Simulation summary

Compound, Space group, System, Theory, Remark, Result, experimental value
Y₄ScSe₄, "I4/m, tetragonal", "(1 1 0)-oriented surface, film 12.3 angstroms in thickness", HSE06 hybrid DFT, doubtful: it includes the strain energy of another functional's geometry, surface energy σ 0.77 J m-2, -
diiron silicide, "P-3m1, trigonal", "Pb_Si center, 1 out of 12", PET-OMat-S (machine-learned potential), -, substitution energy 4.41 eV, -
Sc₃Zr₃MnSb₂, "P-62m, hexagonal", -, r2SCAN meta-GGA, -, density of electronic states g(E) within roughly 0.4 eV on either side of the Fermi level 0.841 states/eV per atom; spin polarization P close to the Fermi level 34.19 %; largest local magnetic moment (spin contribution) 2.963 Bohr magnetons, -
Cr₈N, "P4₂/mnm, tetragonal", "(1 0 0)-oriented surface, film 8.2 angstroms in thickness", DFT-LDA, -, density of electronic states g(E) within roughly 0.2 eV on either side of the Fermi level 1.088 states/eV per atom, -
WSTe, "F-43m, cubic", -, SCAN+rVV10, doubtful: it includes the strain energy of another functional's geometry, formation energy from the elements -0.39 eV per atom, -
Mg2Pb2SnS5, R3m, "(11-20) surface, 5.9 Å film", r2SCAN meta-GGA, -, electron affinity 3.77 eV, -
BaWN3, P1, "C substituting for N (site 6 of 6), 16.7% C", r2SCAN meta-GGA, -, computed highest occupied to lowest unoccupied eigenvalue gap 0.116 eV, -
Co₇Pd₄Ni₅, "Pmm2, orthorhombic", -, DFT (PBEsol), -, density of electronic states g(E) within roughly 0.4 eV on either side of the Fermi level 1.138 states/eV per atom; spin polarization P close to the Fermi level -68.90 %; largest local magnetic moment (spin contribution) 1.855 Bohr magnetons, -
Ga₂AlP₃, "Pm, monoclinic", "Cd_Al center (site 1 of 2), 1 out of 4", SCAN+rVV10, doubtful: it includes the strain energy of another functional's geometry, substitution energy 2.27 eV, -
V₂CoPd, "P4/mmm, tetragonal", "(1 1 0)-oriented surface, film 7.4 angstroms in thickness", HSE06 hybrid DFT, -, E_vac − EF 4.22 eV, -
PtNi₆AgAl₈, "Cmmm, orthorhombic", "Ni_Al[0] center (8-fold site), 32-atom simulation cell, with respect to the elemental phases", HSE06 hybrid DFT, doubtful: it includes the strain energy of another functional's geometry, formation enthalpy 1.50 eV, -
Fe₂Pt₂PdNi, "Cm, monoclinic", "(0 1 0)-oriented surface, film 3.8 angstroms in thickness", HSE12, -, E_vac − EF 4.80 eV, -
RuAl2, I4/mmm, -, rMS-RPBEl, -, computed highest occupied to lowest unoccupied eigenvalue gap 0.000 eV, -
Sc₂Ir₂O₇, "Fd-3m, cubic", "Oᵢ[0] center, 44-atom simulation cell, with respect to the elemental phases", r2SCAN meta-GGA, -, formation enthalpy 1.24 eV, -
AgAlTe2, I-42d, "V substituting for Al, 1 in 8", DFT-LDA, -, total magnetic moment per cell 2 Bohr magnetons; largest local magnetic moment (spin contribution) 2.413 Bohr magnetons, -
BaIr8P4, I4/m, "(110) surface, 14.6 Å film", DFT-LDA, -, density of electronic states g(E) within roughly 0.2 eV on either side of the Fermi level 0.428 states/eV per atom, -
anti-CdCl2-type diyttrium carbide, -, -, r2SCAN meta-GGA, -, V/N 23.2 Å3/atom, volume 22.71 Å³/atom (diffraction)
Sc₃FeC₄, "Immm, orthorhombic", "(0 1 0)-oriented surface, film 8.6 angstroms in thickness", DFT (PBEsol), -, E_vac − EF 3.66 eV, -
CsNpCuS₃, "Cmcm, orthorhombic", "Ni_Cu center, 1 out of 6", DFT (PBEsol), doubtful, substitution energy -0.13 eV, -
zinc-blende cadmium sulfide, "F-43m, cubic", "Ni_Cd center, 1 out of 16", OFR2, doubtful: it includes the strain energy of another functional's geometry, substitution energy 1.66 eV, -
InCoSb, F-43m, "Ni substituting for Co, 1 in 8", r2SCAN meta-GGA, -, density of electronic states g(E) within roughly 0.4 eV on either side of the Fermi level 0.598 states/eV per atom, -
ordered TaW₀.₂Mo₀.₈, "P4/mmm, tetragonal", "(1 1 0)-oriented surface, film 4.5 angstroms in thickness", HSE06 hybrid DFT, -, computed band gap 0.00 eV, -
CoPt₃Cu₃Ni, "C2, monoclinic", -, HSE06 hybrid DFT, -, magnetic moment 0.49 Bohr magnetons per atom, -
Re₂VSe₅Te, "Cm, monoclinic", -, OFR2, -, density of electronic states g(E) within roughly 0.4 eV on either side of the Fermi level 0.411 states/eV per atom, -